First-principles data

1. Mg2RuIn intermetallic (space group P63/mmc, #194): PBEsol+DMFT largest lasting magnetic moment of any d shell in the paramagnetic regime 0.085 Bohr magnetons, largest instantaneous d-shell moment m_inst 1.341 Bohr magnetons, quasiparticle mass enhancement 1.131
2. Ca3CdZn2N2As2 (space group Pm, #6): r2SCAN hole conductivity effective mass (directional harmonic mean) 0.151 m0
3. Ga7AlN6P2 (space group Cm, #8), Si_P defect (next to 1 Al and 3 Ga), 1/4 substitution: PBEsol (remark: doubtful) substitutional energy 1.87 eV
4. Ga2Se2Te (space group I41md, #109), Ni_Ga defect, 1/16 substitution: r²SCAN+rVV10 (remark: doubtful: the moment doesn't fit the electron count, so bands are partly filled on this k-mesh) computed largest Eg near the Fermi energy 0.984 eV, computed HOMO-LUMO energy gap ΔEHL 0.000 eV
5. IrSn4 intermetallic (space group C2/m, #12), neutral v_Sn defect, 30-atom supercell: r2SCAN average outward breathing displacement of the defect's nearest neighbours 0.203 Å, greatest distance moved by any host atom 0.282 Å
6. CsRbPb2Bi2 intermetallic (space group Imm2, #44): HSE06 computed band gap 0.93 eV
7. calcium rhodium gallium germanide CaRh2GaGe (space group I4mm, #107), Si_Ga defect, 1/5 substitution: PBEsol substitutional energy -0.86 eV
8. strontium hafnium antimonide SrHfSb2 (space group R-3m, #166), (11-20) face, thickness t = 8.4 Å: PBEsol electron affinity 3.75 eV
9. hafnium palladium germanide Hf2PdGe2 (space group P4/mbm, #127), (100) face, thickness t = 9.8 Å: r2SCAN mean nearest-neighbour distance 2.608 Å, slab thickness d between the centres of the outermost atoms 8.795 Å, shortest interatomic distance 2.484 Å
10. In3Al2P2As3 (space group Imm2, #44): HISS computed band gap 1.87 eV
11. SrCd2 intermetallic (space group Imma, #74), (110) face, thickness t = 4.3 Å: MACE-MPA-0 (machine-learned potential) surface energy σ 0.58 J/m^2
12. magnesium cadmium telluride MgCd5Te6 (space group P2, #3): MS-PBEl computed largest Eg near the Fermi energy 1.226 eV, computed HOMO-LUMO energy gap ΔEHL 1.226 eV
13. FeCo2Ni2 intermetallic (space group R3m, #160), (11-20) face, thickness t = 6.1 Å: MACE-MPA-0 (machine-learned potential) surface energy σ 2.47 J/m^2
14. rhombohedral indium monoselenide, Li_In defect (site 1 of 2), doped with 25% lithium: TASK computed largest Eg near the Fermi energy 1.294 eV, computed HOMO-LUMO energy gap ΔEHL 1.294 eV [experiment: undoped InSe (R3m): band gap = 1.22 eV (modulated reflectance at room temperature)]
15. BaAl2S4 (space group P4/nbm), (100) surface, 15.3 Å film: rev-vdW-DF2 electron affinity 3.14 eV
16. lanthanum silver fluoride LaAgF4 (space group P4/mmm, #123), (101) face, thickness t = 9.9 Å: SG4 computed Eg^dir 2.841 eV